AgMoO3 (Pm-3m) | PBEsol (remark: doubtful) | density of states within about 0.2 eV of the Fermi level: 0.237 states/eV per atom
IF3 (Cmc21) | rev-vdW-DF2 (remark: doubtful) | volume: 18 Å³/atom
HfFePd (P-62c) | PBE | calculated gap between filled and empty bands at the mesh's k-points, which can be wider than the band gap (0 if under 0.1 eV): 0.00 eV
V3MoO6 (R3) | r2SCAN (remark: doubtful) | density of states within about 0.2 eV of the Fermi level: 0.479 states/eV per atom | spin polarisation near the Fermi level: 96.84 % | largest spin moment on one atom: 1.899 μB
hcp cobalt (P6_3/mmc), under biaxial strain of +0.8% in the (0001) plane | MEAM (force field) (remark: without LO-TO splitting) | highest zone-center phonon: 269 cm-1
AlN (aluminum nitride), uniaxially strained by +3.6% along [11-20], zero transverse strain | HSE06@PBE | calculated band gap: 5.0 eV [experiment: unstrained AlN (P63mc): band gap = 6.02 eV]
Sn2ZrTiO6 (P4/mmm) | PBEsol | volume: 13 Å³/atom
Hg5Se4Te (I-4m2), uniaxially strained by +1% along [100] | MACE-MPA-0 (machine-learned potential) | energy relative to the unstrained cell: 0.381 meV/atom | uniaxial stress, positive in tension: 0.379 GPa
NiSi (nickel monosilicide) (Pmmn) | PBE | formation energy: -0.5 eV/atom [experiment: NiSi (Pnma): formation enthalpy = -86.3 kJ/mol]
Ag2CO3 (P63/mmc), on the lattice of Na2CO3 | PBE | electron effective mass: 0.45 m_e
cubic strontium fluoride (Fm-3m), under biaxial strain of +1% in the (110) plane | HSE06@PBE | calculated band gap: 9.0 eV
Hf2Sn2TeS3Se4, free-standing 2D crystal, in-plane εxx = εyy = +2% | PBE | hole mass (harmonic mean over directions): 0.374 m_e | energy relative to the unstrained cell: 5.457 meV/atom | mean in-plane stress, positive in tension: 1.039 N/m
Co2GeSi (P2_1), under biaxial strain of -1.6% in the (100) plane | PBE | lattice constant a: 4.605 Å | lattice constant b: 4.465 Å | lattice constant c: 4.478 Å | density: 7.885 g/cm³ | mean distance to the nearest neighbour: 2.330 Å | shortest distance from Si to its first shell of neighbours: 2.309 Å
Ni2CuSn (Fm-3m), uniaxially strained by -2.4% along [111] | PET-MAD-S 1.6 (machine-learned potential) | volume: 13 Å³/atom [experiment: unstrained Ni2CuSn (Fm-3m): volume = 13.05 Å³/atom (diffraction)]
Al2Se2ClBr (Pmm2) | PBE+D3(BJ) | formation energy: -1.1 eV/atom
Sr2WO5 (Pnma) | PBE | lattice constant a: 7.330 Å | lattice constant b: 5.600 Å | lattice constant c: 11.05 Å | density: 6.428 g/cm³ | mean distance to the nearest neighbour: 2.060 Å | shortest distance from O to its first shell of neighbours: 1.851 Å
ScInN2 (P4/nmm) | r2SCAN | hole mass (harmonic mean over directions): 0.512 m_e
HfTiO4 (P21) | PBE | calculated smallest direct gap: 2.796 eV
CdHgZn3S5 (R3m), +1.6% biaxial strain in (0001), no Poisson relaxation | PBEsol | hole mass (harmonic mean over directions): 0.317 m_e | energy relative to the unstrained cell: 4.574 meV/atom | mean in-plane stress, positive in tension: 2.281 GPa
K8GaNbO8 (C2/m) | PBE | volume: 21 Å³/atom
InGaAl2O6 (Cm) | MS2 | electron effective mass: 0.31 m_e
MoSTe (P-3m1) | PBE (remark: doubtful: it includes the strain energy of another functional's geometry) | formation energy: -0.5 eV/atom
InAlN2 (R3m), -0.8% uniaxial strain along [0001] | PET-OMAD-S (machine-learned potential) | volume: 13 Å³/atom
YInN2 (R-3m) | PBEsol | formation energy: -1.1 eV/atom
RuCo3NiSi10 (Cm), at 8 GPa | LDA (remark: doubtful: the cells may differ in a second way, such as a distortion that only some of them made, so their differences needn't come from the stated change) | density of states within about 0.4 eV of the Fermi level: 0.278 states/eV per atom
TaWSi2C4 (P3m1), -0.8% biaxial strain in the (0001) plane | PBE | volume: 12 Å³/atom
TaNbC2 (C2/m), -1.6% uniaxial strain along [001] | PBEsol | density of states within about 0.2 eV of the Fermi level: 0.347 states/eV per atom | energy relative to the unstrained cell: 4.652 meV/atom | uniaxial stress, positive in tension: -8.097 GPa
MgGeN2 (magnesium germanium nitride) (P3m1), under an applied pressure of 2 GPa | r2SCAN | calculated band gap: 0.7 eV [experiment: MgGeN2 (Pna21): band gap = 4.28 eV (film, optical transmittance)]
WNb3Se4Te4 (P3m1) | rVV10 (remark: doubtful) | density of states within about 0.4 eV of the Fermi level: 0.645 states/eV per atom
InBNP (P3m1) | PET-OMAD-S+D3(BJ) (machine-learned potential) | volume: 15 Å³/atom
nickeline (nickel arsenide), P63/mmc symmetry prior to optimization | PBEsol | density of states within about 0.2 eV of the Fermi level: 0.602 states/eV per atom
MnCoPd3Ni3 (Pmm2) | r2SCAN | density of states within about 0.2 eV of the Fermi level: 0.661 states/eV per atom | spin polarisation near the Fermi level: -58.23 % | largest spin moment on one atom: 3.978 μB